Computed values

Experimentally, Rh2Si2U (I4/mmm) has an ordered moment of 1.96 μB (for U, at 4.2 K, by neutron diffraction, on a polycrystal). Rh$_{2}$Si$_{2}$U [Fmmm, #69] (under biaxial strain of +2.25% in the (110) plane) was studied in r2SCAN, where its density of states within about 0.4 eV of the Fermi level equals 0.588 states/eV per atom and its largest spin moment on one atom equals 2.316 μB.
Within HSE06, Mn$_{3}$PdPt$_{2}$ [P3m1, #156] (ferromagnetic configuration) is found to have a density of states within about 0.4 eV of the Fermi level of 0.408 states/eV per atom, a spin polarisation near the Fermi level of -32.19 % and a largest spin moment on one atom of 4.370 μB.
Within OFR2, AgAu$_{2}$Ba$_{4}$CuO$_{8}$ [I4/mmm, #139] (at 10 GPa) (remark: doubtful: the average over energy may be far from the value at the Fermi level itself, and can even change the other way) is found to have a density of states within about 0.4 eV of the Fermi level of 0.569 states/eV per atom.
Within r2SCAN, Al$_{5}$Ru$_{6}$Sn [Cmmm, #65] is found to have a density of states within about 0.4 eV of the Fermi level of 0.668 states/eV per atom.
Within HSE06, La [P6$_{3}$/m, #176] is found to have a density of states within about 0.4 eV of the Fermi level of 1.396 states/eV per atom.
Hf$_{3}$Ru$_{4}$Zr [Fmmm, #69] was studied in HSE06, where its density of states within about 0.4 eV of the Fermi level equals 0.160 states/eV per atom.
As measured, unstrained Co (P63/mmc) has an ordered moment of 1.72 μB (for Co, 0 K, neutron diffraction). epsilon-Co [P4$_{1}$32, #213] (-3.6% (001) biaxial strain, out-of-plane dimension fixed) was studied in HISS, where its density of states within about 0.4 eV of the Fermi level equals 0.205 states/eV per atom, its spin polarisation near the Fermi level equals -20.82 % and its largest spin moment on one atom equals 2.006 μB.
Within PBEsol, Al$_{4}$As$_{3}$Ga$_{2}$N$_{3}$ [P3m1, #156] (uniaxial [1$\bar{1}$00] strain of +1.6%) is found to have a density of states within about 0.4 eV of the Fermi level of 0.101 states/eV per atom, an energy relative to the unstrained cell of 1.320 meV/atom and a uniaxial stress, positive in tension of 1.693 GPa.
AuSbSn [P2$_{1}$3, #198] (under biaxial strain of +2% in the (001) plane) was studied in HSE06, where its density of states within about 0.4 eV of the Fermi level equals 0.314 states/eV per atom.
Within GAM, MgMn$_{8}$Ta$_{3}$ [P3m1, #156] is found to have a density of states within about 0.4 eV of the Fermi level of 1.044 states/eV per atom, a spin polarisation near the Fermi level of 26.97 % and a largest spin moment on one atom of 1.814 μB.
Within r2SCAN, Cr$_{2}$NbO$_{8}$Ti [C222, #21] (at 1.5 GPa) is found to have a density of states within about 0.4 eV of the Fermi level of 0.182 states/eV per atom, a spin polarisation near the Fermi level of 100 % and a largest spin moment on one atom of 2.479 μB.
V3As2 [P4/m] was studied in optB88-vdW+SOC, where its density of states within about 0.4 eV of the Fermi level equals 0.870 states/eV per atom, its largest spin moment on one atom equals 1.494 μB and its largest orbital moment on one atom, in size equals 0.014 μB.
As$_{2}$B$_{7}$InP$_{6}$ [P3m1, #156] (+1.6% (0001) biaxial strain, out-of-plane dimension fixed) was studied in r2SCAN+D3(BJ), where its density of states within about 0.4 eV of the Fermi level equals 0.109 states/eV per atom, its energy relative to the unstrained cell equals 7.859 meV/atom and its mean in-plane stress, positive in tension equals 5.811 GPa.
Pd2Si3Ge [Pn-3m] was studied in HSE06, where its density of states within about 0.4 eV of the Fermi level equals 0.228 states/eV per atom.
S$_{3}$SeSnV [Ima2, #46] (+2% (001) biaxial strain, out-of-plane dimension fixed) was studied in PBEsol, where its density of states within about 0.4 eV of the Fermi level equals 0.523 states/eV per atom, its spin polarisation near the Fermi level equals 25.39 %, its largest spin moment on one atom equals 0.743 μB, its energy relative to the unstrained cell equals 3.835 meV/atom and its mean in-plane stress, positive in tension equals 1.349 GPa.
O$_{7}$Pb$_{4}$S [R3, #146] was studied in PBEsol, where its density of states within about 0.4 eV of the Fermi level equals 0.462 states/eV per atom.
Within r2SCAN, CoGe$_{2}$Ni$_{3}$ [P3m1, #156] (using the PtNi$_{3}$Ge$_{2}$ cell parameters) is found to have a density of states within about 0.4 eV of the Fermi level of 0.589 states/eV per atom, a spin polarisation near the Fermi level of -25.68 % and a largest spin moment on one atom of 1.478 μB.
Within r2SCAN, TaTe$_{8}$W$_{3}$ [P$\bar{6}$m2, #187] (remark: doubtful) is found to have a density of states within about 0.4 eV of the Fermi level of 0.246 states/eV per atom.
AlGa$_{3}$La$_{12}$ [P4/mmm, #123] was studied in PBEsol, where its density of states within about 0.4 eV of the Fermi level equals 1.139 states/eV per atom, its shear modulus (Hill average) equals 22.73 GPa, its Young's modulus (Hill average) equals 58.39 GPa, its elastic constant C11 equals 66.54 GPa, its elastic constant C12 equals 35.22 GPa and its elastic constant C13 equals 34.55 GPa.
CSi$_{2}$Sn$_{9}$ [P3m1, #156] (uniaxial [1$\bar{1}$00] strain of -0.8%) was studied in r2SCAN, where its density of states within about 0.4 eV of the Fermi level equals 0.185 states/eV per atom, its energy relative to the unstrained cell equals 0.514 meV/atom and its uniaxial stress, positive in tension equals -0.606 GPa.
NbMoW4CN5 [Pm] was studied in r2SCAN, where its density of states within about 0.4 eV of the Fermi level equals 0.423 states/eV per atom.
Within optB86b-vdW, NiSe$_{2}$ [Pa$\bar{3}$, #205] is found to have a density of states within about 0.4 eV of the Fermi level of 0.643 states/eV per atom.
AlC$_{2}$Cr$_{2}$Ti [P6$_{3}$/mmc, #194] (at 5 GPa) was studied in r2SCAN, where its density of states within about 0.4 eV of the Fermi level equals 0.485 states/eV per atom, its spin polarisation near the Fermi level equals 36.49 % and its largest spin moment on one atom equals 1.952 μB.
Al$_{3}$As$_{3}$B$_{5}$N$_{5}$ [P3m1, #156] was studied in rev-vdW-DF2, where its density of states within about 0.4 eV of the Fermi level equals 0.314 states/eV per atom.